DFT results

Ti3GaB8 (P6/mmm) / r2SCAN / V/N 9 Å³ per atom
CaHgGe (No. 62) / r2SCAN+rVV10 / V/N 23 Å³ per atom
La₂Tc₃O₉ (No. 74) / HSE06 / V/N 13 Å³ per atom
Ge₃Se₇ (No. 9) / r2SCAN+rVV10 / V/N 27 Å³ per atom
ZrNb2O5 (R-3) / r2SCAN / V/N 14 Å³ per atom
CaCdO2 (R-3m) / r2SCAN+rVV10 / V/N 13 Å³ per atom
Sr3LaWN5 (P21/c) / r2SCAN / V/N 18 Å³ per atom
Cs₂KLi₂I₅ (No. 62) / r2SCAN / V/N 43 Å³ per atom
In₂TaO₅ (No. 71) / r2SCAN / V/N 15 Å³ per atom
tetradymite (Bi2Te2S) (R-3m) / rev-vdW-DF2 / V/N 32 Å³ per atom [lab value: volume 32.29 Å³/atom (diffraction)]
MoGaB (No. 65) / r2SCAN / V/N 13 Å³ per atom
CaPdSn (No. 62) / r2SCAN / V/N 23 Å³ per atom
SrCu₃SbO₅ (No. 1) / r2SCAN / V/N 13 Å³ per atom
LiCoBr₂F (No. 12) / r2SCAN+U / V/N 19 Å³ per atom
Sc₇Si₃ (No. 123) / r2SCAN / V/N 22 Å³ per atom
IrOF₄ (No. 2) / r2SCAN / V/N 15 Å³ per atom
Sc₄Pt₅Si₃ (No. 6) / r2SCAN / V/N 17 Å³ per atom
CsCl-type IrGa / r2SCAN / V/N 14 Å³ per atom [lab value: volume 13.55 Å³/atom (diffraction)]
BaFeTaO5 (R-3m) / r2SCAN+U / V/N 13 Å³ per atom
Pt₃Ge₅ (No. 62) / r2SCAN / V/N 18 Å³ per atom
CaMg₂VO₄ (No. 166) / r2SCAN+U / V/N 11 Å³ per atom
Pb2TiO6 (P2/c) / r2SCAN+rVV10 / V/N 12 Å³ per atom
PdTe₄ (No. 11) / r2SCAN+rVV10 / V/N 27 Å³ per atom
HfPt₃In₅ (No. 156) / r2SCAN / V/N 22 Å³ per atom